compound  space group  method  V/N [Å^3/atom]  observed
ZrSiPo  P4/nmm, No. 129  r2SCAN meta-GGA  25  -
Li$_2$MnCrO$_4$  C2/m, No. 12  r2SCAN meta-GGA  9  -
AlTa$_2$O$_6$  P4$_2$/mnm, No. 136  HSE06 hybrid DFT  11  -
K$_2$CrOF$_5$  Cmcm, No. 63  r²SCAN+U  15  -
YAu$_3$  Pmmn, No. 59  r2SCAN meta-GGA  20  -
InAsS  Pnma, No. 62  rev-vdW-DF2  25  -
Zn$_5$Se$_4$S  I$\bar{4}$, No. 82  r2SCAN meta-GGA  22  -
Hf$_4$N  Cmce, No. 64  r²SCAN+rVV10  18  -
Tl$_2$Se  P$\bar{3}$m1, No. 164  HSE06+D3  30  -
YHf2Ru3  P4/mmm  DFT (PBEsol)  17  -
ErNi₂Si₂  I4/mmm, tetragonal  r2SCAN meta-GGA  15  volume = 14.84 Å³/atom (295 K, diffraction)
W$_7$Cr  R$\bar{3}$m, No. 166  r2SCAN meta-GGA  15  -